First-principles data

| Crystal | Space group | System | Theory | Remark | Result | observed |
|---|---|---|---|---|---|---|
| tungsten diphosphide (WP2) | C2/m | uniaxial strain ∥ [100]: +3%, transverse dimensions constant | PET-MAD-S 1.6 (machine-learned potential) | without LO-TO splitting | top optical phonon 397 cm⁻¹ | unstrained WP2 (C2/m): highest zone-centre phonon = 508 cm⁻¹ (single crystal, Raman scattering) |
| TiHf2NbC4 (titanium hafnium niobium carbide) | Pmm2 | - | r2SCAN meta-GGA | - | computed band gap 0.00 eV | - |
| Pt5In intermetallic | P-62m | - | r2SCAN meta-GGA | - | lattice constant a 4.877 Å; lattice constant c 4.655 Å; density 18.88 g/cm³; mean distance to the nearest neighbour 2.792 Å | - |
| Al2Se5 | I4/m | - | DFT (PBEsol) | - | volume 23.6 Å³ per atom | - |
| YCoAl2 intermetallic | Cmcm | - | r2SCAN meta-GGA | - | resistivity at 300 K 36.8 μΩ cm | - |
| Cu3ZnO4 (copper zinc oxide) | P-43m | - | DFT (PBEsol) | - | bulk modulus 153 GPa | - |
| Sn4CdPbS2Te4 | Cm | - | DFT (PBEsol) | - | shear modulus (Hill average) 21.92 GPa; Young's modulus (Hill average) 57.17 GPa; Poisson's ratio (Hill average) 0.304; longitudinal speed of sound in a polycrystal 3.402 km/s; transverse speed of sound in a polycrystal 1.805 km/s | - |
| B3PAsSb | P3m1 | (0001) plane strained biaxially by -0.75% | r2SCAN meta-GGA | without LO-TO splitting | top optical phonon 787 cm⁻¹ | - |